Calculated properties

Compound  Symmetry  System  experiment  Method  Remark  Result
Lu2Pt2Al  Immm  -  -  SevenNet-l3i5 (machine-learned potential)  without LO-TO splitting  highest optical phonon frequency at Γ 303 cm^-1
TlPbTeCl  R3m  -  -  r²SCAN  -  formation energy from the elements -0.79 eV/atom
Ga3AlBP5  R3m  -  -  HSE06  -  cell volume per atom 18.7 Å3/atom
BaSr3Li4Sb4  C2/m  -  -  HSE06  -  computed bandgap energy 1.33 eV
AlSCl  C2/m  -  -  rev-vdW-DF2  -  lowest optical-branch frequency at the BZ center (negative for an imaginary mode) 71.50 cm^-1; Tr(κL)/3 at 300 K 3.055 W/mK; average lattice thermal conductivity of the isotopically pure crystal at 300 K 3.102 W/mK
Cs2ThBr5I  I4mm  -  -  PBE0  -  cell volume per atom 44.0 Å3/atom
Rb3TeF  Pm-3m  +3% biaxial strain in the (001) plane  -  LDA  without LO-TO splitting  highest optical phonon frequency at Γ 232 cm^-1
RbLi2SbBr6  R-3  +1.6% biaxial strain in the (0001) plane  -  PET-MAD-S 1.6 (machine-learned potential)  -  cell volume per atom 35.0 Å3/atom
Cu2CdSiS4  Pmn21  at 7.5 GPa  Cu2CdSiS4 (wurtz-stannite, Pmn21) at ambient pressure: band gap = 2.45 eV (300 K, indirect)  HSE06  -  computed bandgap energy 2.64 eV
GaCl2I  P-1  at 0.5 GPa  -  rVV10  -  cell volume per atom 30.1 Å3/atom
AuGaTe2  I-42d  on the lattice of AgGaTe2  -  PET-OMat-S (machine-learned potential)  without LO-TO splitting  highest optical phonon frequency at Γ 177 cm^-1
YRhTe  F-43m  -  -  r²SCAN  -  cell volume per atom 22.9 Å3/atom
La2InN  P63/mmc  -  -  HSE06  -  mean density of states in a window of roughly ±0.2 eV centred on EF 0.909 states/eV per atom
ordered In0.25Ga0.5Al0.25Sb  I-4  +1% uniaxial strain along [110]  -  LDA  doubtful: the gap is so narrow that the bands may be crossed or inverted  computed min. direct gap 0.040 eV
ZrTiTa4Mo6  C2/m  at 7.5 GPa  -  GGA-PBEsol  without LO-TO splitting  highest optical phonon frequency at Γ 272 cm^-1
scandium disilicide  Cmcm  -  ScSi2 (P6/mmm): volume = 15.02 Å³/atom (diffraction)  HSE12s+SOC  -  cell volume per atom 16.6 Å3/atom
gamma'-MoC  P63/mmc  -  -  r²SCAN  without LO-TO splitting  highest optical phonon frequency at Γ 699 cm^-1
Y3Cu2Al  P4/mmm  -  -  GGA-PBEsol  -  mean density of states in a window of roughly ±0.2 eV centred on EF 0.609 states/eV per atom; modulus of rigidity (Hill average) 35.74 GPa; isotropic Young's modulus in the Voigt–Reuss–Hill (VRH) scheme 92.30 GPa; stiffness matrix element C11 107.6 GPa; stiffness matrix element C12 54.93 GPa; stiffness matrix element C13 57.60 GPa
La2CoGe  R3m  -  -  BEEF-vdW  -  mean density of states in a window of roughly ±0.2 eV centred on EF 1.150 states/eV per atom; average Fermi velocity 1.872 10⁵ m/s
ordered WSi0.5Ge1.5  Amm2  -  -  HISS+SOC  -  mean density of states in a window of roughly ±0.2 eV centred on EF 0.072 states/eV per atom
ordered KTa0.5Nb0.5O3  Imm2  +1% biaxial strain in the (010) plane  -  MACE-MPA-0 (machine-learned potential)  -  cell volume per atom 13.6 Å3/atom
ordered AlP0.5As0.25Sb0.25  Pmm2  -  -  GGA-PBEsol  without LO-TO splitting  highest optical phonon frequency at Γ 399 cm^-1
Nb4Mo3Ni  Pmmm  -  -  LDA  doubtful: it includes the strain energy of another functional's geometry  formation energy from the elements -0.08 eV/atom
Cd5Sn3Se8  R-3m  +3% biaxial strain in the (0001) plane  -  LDA (VWN)  -  mean density of states in a window of roughly ±0.4 eV centred on EF 0.162 states/eV per atom